First-principles data

sX-LDA gives Cd$_{2}$HgSSe$_{2}$ (Cmc2$_{1}$) a computed E$_{g}$ (direct) of 0.937 eV. HSE12s+SOC predicts that AuBa$_{2}$N (R$\bar{3}$m) has a computed E$_{g}$ (direct) of 1.149 eV and a harmonic mean of the directional hole effective masses of 0.464 m_0. HSE06 hybrid DFT predicts that a MgMoN$_{2}$(11$\bar{2}$0) slab (P6$_{3}$/mmc) (d$_{slab}$ = 4.3 Å) has a computed E$_{g}$ (direct) of 0.515 eV. r2SCAN meta-GGA predicts that a BaPtTe(11$\bar{2}$0) slab (P6$_{3}$/mmc) (d$_{slab}$ = 4.6 Å) has a computed E$_{g}$ (direct) of 0.296 eV. PBEsol+D3(BJ) gives Ca3N2 (C2/m) a computed E$_{g}$ (direct) of 1.557 eV. When Ca3N2 (α, anti-bixbyite, Ia-3) is measured, the band gap is 1.55 eV. r2SCAN meta-GGA predicts that a strontium metatantalate(010) slab (C2/m) (d$_{slab}$ = 5.8 Å) has a computed E$_{g}$ (direct) of 4.491 eV. As measured, bulk SrTa2O6 (orthorhombic, Pnma) has a band gap of 4.4 eV. HSE06 hybrid DFT predicts that a double perovskite LuNbO$_{6}$Sr$_{2}$(010) slab (d$_{slab}$ = 8.7 Å) has a computed E$_{g}$ (direct) of 4.470 eV. HISS gives ordered Cd$_{0.5}$Hg$_{0.5}$Se$_{0.5}$Te$_{0.5}$ (Pmc2$_{1}$) a computed E$_{g}$ (direct) of 0.985 eV. HSE06 hybrid DFT predicts that the (0001) surface of Ti3AsSe3 (P63/m) (3.5 Å film) has a computed E$_{g}$ (direct) of 0.959 eV. HSE06 hybrid DFT predicts that the (101) surface of Rb2NiBr4Cl2 (I4/mmm) (5.8 Å film) has a computed E$_{g}$ (direct) of 1.531 eV. rVV10 predicts that a sheet of Cu2TeBr6 (R-3) (1 layer) has a computed E$_{g}$ (direct) of 1.070 eV. HSE06 hybrid DFT predicts that a (10$\bar{1}$0)-oriented film of As$_{2}$LaLi$_{3}$ (roughly 11 Å in thickness, outermost Li sites occupied by Ag) has a computed E$_{g}$ (direct) of 0.760 eV. GGA-PBEsol gives a BaFLaS$_{2}$(100) slab (P4/nmm) (d$_{slab}$ = 4.2 Å) a computed E$_{g}$ (direct) of 2.317 eV. HSE06 hybrid DFT gives the (110) surface of Rb3BAs2 (C2/c) (19.5 Å film) a computed E$_{g}$ (direct) of 1.823 eV. HSE06 hybrid DFT predicts that Cs2BaI4 (C2/m) has a computed E$_{g}$ (direct) of 4.580 eV. HSE06 hybrid DFT predicts that ordered MgSe$_{0.25}$Te$_{0.75}$ (R3m) has a computed E$_{g}$ (direct) of 2.799 eV. HSEsol predicts that the (010) surface of BaCu2Te2 (Pnma) (6.6 Å film) has a computed E$_{g}$ (direct) of 1.697 eV. HISS gives HfS$_{6}$SnTi (Cm) a computed E$_{g}$ (direct) of 1.961 eV and a harmonic mean of the directional hole effective masses of 0.816 m_0. TM gives the (110) surface of LiAlSe2 (I-42d) (4.1 Å film) a computed E$_{g}$ (direct) of 3.555 eV. As measured, bulk LiAlSe2 (Pna21) has a band gap of 3.6 eV (powder, optical band gap). HSE06 hybrid DFT gives a (110)-oriented film of CaMgP$_{2}$Sr (slab thickness of about 8 Å, surface indexed in the ordered cell) a computed E$_{g}$ (direct) of 1.442 eV. HSE06 hybrid DFT predicts that a free-standing 2D crystal of molybdenum dichloride dioxide (Pmc2$_{1}$) (2-layer slab) has a computed E$_{g}$ (direct) of 3.311 eV. HSE06 hybrid DFT predicts that a Sn$_{2}$Te$_{5}$(010) slab (C2/m) (d$_{slab}$ = 6.4 Å) has a computed E$_{g}$ (direct) of 0.414 eV. HLE16 gives a barium orthosilicate(010) slab (P2$_{1}$/m) (d$_{slab}$ = 11.4 Å) a computed E$_{g}$ (direct) of 4.653 eV. HSE12 gives a free-standing 2D crystal of bismuth selenoiodide (P2$_{1}$/m) (1 monolayer) a computed E$_{g}$ (direct) of 2.897 eV. Experimentally, BiSeI (Pnma) has a smallest direct gap of 1.39 eV (film, room-temperature photoluminescence peak). HSE06 hybrid DFT predicts that a (10-10) film of MgCd2S3 (about 10 Å thick ({211} on the underlying cubic axes), with Zn for the outermost Cd) has a computed E$_{g}$ (direct) of 2.040 eV. LAK predicts that GeO (Pca21) has a computed E$_{g}$ (direct) of 2.463 eV. HISS+SOC gives Bi$_{2}$GeSe$_{5}$Sn (Cm) a computed E$_{g}$ (direct) of 0.317 eV. HSEsol gives a free-standing 2D crystal of In$_{2}$Sb$_{4}$Se$_{4}$Te$_{5}$ (Cm) (1 monolayer) a computed E$_{g}$ (direct) of 0.995 eV. HSE03 predicts that AsBa$_{4}$Br$_{5}$ (Immm) has a computed E$_{g}$ (direct) of 2.113 eV. GGA-PBEsol gives an ordered ZnS$_{0.5}$Te$_{0.5}$(11$\bar{2}$0) slab (R3m) (d$_{slab}$ = 8.1 Å) a computed E$_{g}$ (direct) of 1.880 eV. DFT-LDA predicts that PbSbO2I (Cmcm) has a computed E$_{g}$ (direct) of 1.868 eV. Measurements on PbSbO2I (alloy, I4/mmm) find a band gap of 2.48 eV (UV/Vis diffuse reflectance). GW (G₀W₀@PBEsol) predicts that an ordered In$_{0.5}$Ga$_{0.5}$S(010) slab (P2$_{1}$/m) (d$_{slab}$ = 5.5 Å) has a computed E$_{g}$ (direct) of 3.526 eV.